Calculated properties

| Formula | Space group | Method | Mean atomic volume [Å3/atom] | lab value |
|---|---|---|---|---|
| BMnO$_3$ | C2/c | DFT (r2SCAN) | 9.1 | - |
| TiO2-II | Pbcn | r2SCAN+U | 10.3 | TiO2 (P42/mnm): volume 10.39 Å³/atom (300 K, diffraction) |
| MoO$_3$ | P$\bar{1}$ | DFT (r2SCAN) | 13.5 | MoO3 (Pnma): volume 12.69 Å³/atom (diffraction) |
| BeCu$_3$I$_5$ | P1 | r2SCAN+rVV10 | 28.7 | - |
| GdLiS$_4$Si | I$\bar{4}$ | DFT (r2SCAN) | 20.6 | - |
| PbFCl-type BrFSr | - | DFT (r2SCAN) | 22.0 | - |
| Ag$_2$C$_2$O$_6$Zn | R$\bar{3}$ | DFT (r2SCAN) | 11.1 | - |
| HfN$_2$Ti | I4$_1$/amd | DFT (r2SCAN) | 10.7 | - |
| As$_4$Ca$_2$Fe$_3$ | Ibam | DFT (r2SCAN) | 19.5 | - |
| Ga$_2$Ru$_3$Y | P6/mmm | DFT (r2SCAN) | 17.0 | - |
| MgFeGe | Pnma | DFT (r2SCAN) | 16.3 | - |
| Se$_3$SrZr | Pnma | DFT-PBE | 26.4 | - |
| Ge$_6$La$_2$PdPt | P4mm | DFT (r2SCAN) | 20.3 | - |
| CuNbTiZr | P4/nmm | r2SCAN+rVV10 | 17.3 | - |
| F$_6$MoNa | Fm$\bar{3}$m | DFT (r2SCAN) | 17.9 | volume 17.19 Å³/atom (diffraction) |
| MoO2 | Imm2 | DFT-PBEsol | 14.2 | MoO2 (P21/c): volume 10.96 Å³/atom (diffraction) |
| Li2(IO3)2(O2) | P1 | DFT (r2SCAN) | 15.5 | Li2(IO3)2(O2) (P21/c): volume 14.40 Å³/atom (diffraction) |
| BiK$_2$Pt | Cmcm | DFT (r2SCAN) | 32.3 | - |
| Hf$_3$N$_4$ | P6$_3$/m | DFT-PBE | 17.0 | Hf3N4 (I-43d): volume 10.75 Å³/atom (diffraction) |
| AgAlLi$_2$P$_2$ | P$\bar{4}$m2 | DFT (r2SCAN) | 16.4 | - |
| CdNa$_2$Se$_2$ | P$\bar{3}$m1 | r2SCAN+rVV10 | 24.6 | - |
| Li$_2$Ni$_3$O$_8$Ru | P1 | r2SCAN+U | 9.8 | - |
| BaRbSe$_4$Ta | P2$_1$/m | DFT-PBE | 36.5 | - |
| Li2Nb3S6 | R3m | DFT (r2SCAN) | 17.1 | - |